GGA-PBE gives ordered Sn0.125Si0.875C in R3m an enthalpy of formation of -0.06 eV atom⁻¹.
GGA-PBEsol predicts that titanium chromium selenide (TiCrSe2) in P-3m1 has a density of states within about 0.2 eV of the Fermi energy of 0.638 states/eV per atom, a mean magnitude of the group velocity on the Fermi surface of 2.744 10⁵ m/s, a spin polarization around the Fermi energy of -4.16 % and a largest single-site spin moment (m_max) of 3.521 μB.
revTPSS predicts that thallium rhenium sulfide (TlReS4) in I4_1/amd (under 2 GPa pressure) has a calculated electronic band gap of 0.52 eV.
GGA-PBE predicts that Zn7S4Se3 in R3m has a conduction-band effective mass of 0.13 m_0.
In experiments on CdTe (F-43m), the volume is 34.01 Å³/atom (diffraction). PBE+D3(BJ) predicts that hexagonal CdTe has an atomic volume of 35.0 A^3/atom.
GGA-PBE predicts that europium manganese oxide (EuMnO2) in R-3m (remark: not the ground state) has an enthalpy of formation of -1.96 eV atom⁻¹.
PBE+D3(BJ) predicts that SnTe2 in Fd-3m (-1.5% biaxial strain in the (001) plane) (remark: doubtful) has an energy difference ΔE with respect to the unstrained lattice of 1.681 meV atom⁻¹.
PW91 gives OsCo intermetallic in Pm-3m a density of states within about 0.2 eV of the Fermi energy of 1.613 states/eV per atom, a mean magnitude of the group velocity on the Fermi surface of 3.111 10⁵ m/s, a spin polarization around the Fermi energy of -63.31 % and a largest single-site spin moment (m_max) of 1.222 μB.
r²SCAN gives NiAl5 in C2/m (+3% biaxial strain in the (001) plane) a maximum first-shell Ni–neighbour separation r_max of 2.837 Å and a perpendicular strain ε_⊥ along the (001) normal of -2.507 %.
r²SCAN predicts that strontium calcium niobium oxide (SrCaNb2O6) in P4/mmm has an enthalpy of formation of -3.03 eV atom⁻¹.
GFN1-xTB (tight binding) gives GeSi7 in P-43m (+1% uniaxial strain along [111]) an energy difference ΔE with respect to the unstrained lattice of 0.941 meV atom⁻¹ and a tension-positive uniaxial stress of 1.340 GPa.
WC+SOC gives an atomically thin sheet of TiSnSSe3 (uniaxial Δa/a_0 = +1%, with a the shortest lattice vector) (remark: doubtful) an electron work function of 5.85 eV.
PBE+D3(BJ) predicts that a sheet of CaI2 has an electron affinity χ of 2.70 eV.
r²SCAN gives InGaSTe in Fmmm an atomic volume of 27.8 A^3/atom.
In experiments on NiSb (P63/mmc), the formation enthalpy is -20 kcal/mol, or -0.434 eV/atom (298 K). PET-OMat-S (machine-learned potential) predicts that NiAs-type NiSb (initial space group P63/mmc) has an enthalpy of formation of -0.26 eV atom⁻¹.
mBJ gives hafnium zirconium titanium oxide (HfZr2TiO8) in Cmm2 a m_h* (harmonic average over directions) of 2.422 m_0.
GFN1-xTB (tight binding) predicts that hexagonal BN (-4.5% biaxial strain parallel to (0001)) has an energy difference ΔE with respect to the unstrained lattice of 144.9 meV atom⁻¹ and a mean in-plane stress (negative in compression) of -62.60 GPa.
GGA-PBE predicts that full-Heusler Ni2MnSn has a density of states within about 0.2 eV of the Fermi energy of 0.658 states/eV per atom, a mean magnitude of the group velocity on the Fermi surface of 4.419 10⁵ m/s, a spin polarization around the Fermi energy of -27.88 % and a largest single-site spin moment (m_max) of 3.469 μB.
rSCAN gives HgZnS2 in P3m1 an atomic volume of 22.6 A^3/atom.
MACE-MPA-0 (machine-learned potential) gives ordered Sn0.2Si0.8 in Cm (+1% biaxial strain parallel to (010)) an atomic volume of 23.5 A^3/atom.
rev-vdW-DF2 predicts that BaTeSe in Fmmm has a calculated electronic band gap of 0.42 eV.
GGA-PBEsol gives a sheet of AlCl3 (+2% biaxial strain in its plane) a min. optical phonon freq. at Γ (imag. as negative) of 105.6 cm⁻¹.
r²SCAN gives W2MoO9 in P4/mmm (at 4 GPa) an atomic volume of 13.5 A^3/atom.
LDA gives Li4PCl in R-3m (+2% biaxial strain parallel to (0001)) an atomic volume of 17.6 A^3/atom.
When V2O5 (Pmmn) is measured, the smallest direct gap is 2.3 eV (powder, diffuse reflectance). PBE0 predicts that α-V2O5 has a calculated smallest direct gap of 4.410 eV.
PET-OMAD-S (machine-learned potential) predicts that GaSb in Pa-3 (at 2 GPa) has an atomic volume of 25.0 A^3/atom.
In experiments on Ga2O3 (β, C2/m), the smallest direct gap is 4.9 eV (ARPES). GGA-PBEsol gives δ-Ga2O3 a calculated smallest direct gap of 2.552 eV.
GGA-PBE gives LaYTa2O8 in C2 (+1.5% biaxial strain in the (001) plane, other dimensions held) a calculated electronic band gap of 4.15 eV.
r²SCAN gives Ni4N in Pm-3m (+1% biaxial strain in the (110) plane, other dimensions held) a density of states within about 0.2 eV of the Fermi energy of 1.386 states/eV per atom, a spin polarization around the Fermi energy of -71.69 % and a largest single-site spin moment (m_max) of 0.818 μB.
In experiments on Ge (Fd-3m), the static permittivity is 16 (roughly, at room temperature). GGA-PBE predicts that Ge-III (remark: doubtful) has an ε_s of 38.6.
GGA-PBE predicts that Hg2SbCl in R3m has a density of states within about 0.2 eV of the Fermi energy of 0.189 states/eV per atom and a mean magnitude of the group velocity on the Fermi surface of 3.358 10⁵ m/s.
GGA-PBE gives WGe2 in I4/mmm (on the lattice of WSi2) a density of states within about 0.2 eV of the Fermi energy of 0.191 states/eV per atom and a mean magnitude of the group velocity on the Fermi surface of 4.881 10⁵ m/s.